DFT results

## CaNi2Zn3 in P6/mmm
DFT-r2SCAN results
volume: 15 Å³ per atom

## CuHg2InS4 in I-4
r2SCAN+rVV10 results
volume: 23 Å³ per atom

## MnNb3S6 in P6322
DFT-r2SCAN results
volume: 18 Å³ per atom

## K3Al2As3 in P2_1/m
r2SCAN+rVV10 results
volume: 27 Å³ per atom
expt.: volume 27.73 Å³/atom (293 K, diffraction)

## NiV11O18 in P1
DFT-HSE06 results
volume: 10 Å³ per atom

## Na2LiAlF6 in P2_1/c
r2SCAN+rVV10 results
volume: 10 Å³ per atom
expt.: volume 10.65 Å³/atom (diffraction)

## Sc8Al24(CN)N31 in P1, no spin
DFT-r2SCAN results
volume: 11 Å³ per atom

## chalcopyrite MgSnAs2
HSEsol results
volume: 27 Å³ per atom

## CaNiGe3 in I4mm
DFT-r2SCAN results
volume: 18 Å³ per atom

## Pt2Al in Pnma
DFT-r2SCAN results
volume: 15 Å³ per atom

## NbGa2 in I4_1/amd
DFT-r2SCAN results
volume: 16 Å³ per atom

## SmTe3 in Cmcm
r2SCAN+D4 results
volume: 31 Å³ per atom

## Sc2Co12P7 in P-6
DFT-r2SCAN results
volume: 11 Å³ per atom

## Sb2OSe2 in C2/m
r2SCAN+rVV10 results
volume: 24 Å³ per atom

## Fe3Al in Fm-3m
DFT-r2SCAN results
volume: 12 Å³ per atom

## D019 Ti3In in P63/mmc
DFT-r2SCAN results
volume: 18 Å³ per atom

## Cu3ScSe3 in R-3
r2SCAN+rVV10 results
volume: 18 Å³ per atom

## Cu5Au6In in P2/m
DFT-r2SCAN results
volume: 15 Å³ per atom

## TlCuHf2Se5 in Cmcm
r2SCAN+rVV10 results
volume: 25 Å³ per atom

## Tb2AuSb4 in P-4m2
r2SCAN+rVV10 results
volume: 26 Å³ per atom

## Mn3FeGe2 in Amm2
DFT-r2SCAN results
volume: 14 Å³ per atom

## CuMgInTe3 in Cm
DFT-r2SCAN results
volume: 31 Å³ per atom

## La2Pt3Sn5 in Ibam
DFT-r2SCAN results
volume: 24 Å³ per atom

## ZrNiCd in P-62m
DFT-r2SCAN results
volume: 17 Å³ per atom

## K3SnSe3 in P2_1/c
DFT-r2SCAN results
volume: 34 Å³ per atom

## Zr3FeN in Cmcm
DFT-r2SCAN results
volume: 16 Å³ per atom

## Ba4ZnO in R-3m
DFT-r2SCAN results
volume: 40 Å³ per atom

## SrZrGe2O7 in P2_1/c
DFT-r2SCAN results
volume: 14 Å³ per atom

## Au32C in Pm-3m, no spin
DFT-r2SCAN results
volume: 17 Å³ per atom

## Cu3(AsO4)2 in P-1
DFT-HSE06 results
volume: 12 Å³ per atom
expt.: Cu3(AsO4)2 (P21/c): volume 11.37 Å³/atom (diffraction)

## Ni40B16P in P1, no spin
DFT-r2SCAN results
volume: 9 Å³ per atom

## wurtzite ZnO in P6_3mc
r2SCAN+rVV10 results
volume: 12 Å³ per atom
expt.: volume 11.90 Å³/atom (293 K, diffraction)